{"formula": "TiTaGe2", "sg": "R-3m", "xc": "PBEsol", "crystallographic density Dx [g/cm³]": 9.061, "nearest-neighbor distance averaged over all atoms [Å]": 2.567, "a-axis lattice constant [Å]": 3.635, "c-axis length [Å]": 17.98, "⟨d⟩ from the Ge site to its 6 NNs [Å]": 2.578}
{"formula": "lithium calcium orthosilicate", "sg": "I4̄2m, no. 121", "xc": "PBEsol", "crystallographic density Dx [g/cm³]": 2.980, "nearest-neighbor distance averaged over all atoms [Å]": 1.815, "a-axis lattice constant [Å]": 5.027, "c-axis length [Å]": 6.441, "⟨d⟩ from the Si site to its 4 NNs [Å]": 1.648, "lab value": "a = 5.047, c = 6.486 Å (diffraction)"}